r2SCAN gives La₂NbO₅ (space group #12) a volume of 16 Å³ per atom. r2SCAN gives LaCmAu₂ (space group #194) a volume of 29 Å³ per atom. r2SCAN predicts that Mo3Ge2 (space group C2/m) has a volume of 15 Å³ per atom. r2SCAN predicts that CoScO₃ perovskite has a volume of 9 Å³ per atom. r2SCAN+U predicts that CuMnWO₅F (space group #33) has a volume of 11 Å³ per atom. r2SCAN predicts that Zn₃BN₃ (space group #176) has a volume of 12 Å³ per atom. r2SCAN predicts that ZrCoRhIn (space group #216) has a volume of 16 Å³ per atom. r2SCAN predicts that Au₂Si₃Bi (space group #2) has a volume of 21 Å³ per atom. r2SCAN+rVV10 gives Ni₃InP₅ (space group #127) a volume of 16 Å³ per atom. r2SCAN predicts that KLi₆Ni₂N₃ (space group #164) has a volume of 12 Å³ per atom. In the lab, V2O5 (Pmmn) shows a volume of 12.65 Å³/atom (diffraction). r2SCAN+U+rVV10 predicts that V₂O₅ (space group #12) has a volume of 12 Å³ per atom. r2SCAN+U gives In₂MoO₅ (space group #9) a volume of 13 Å³ per atom.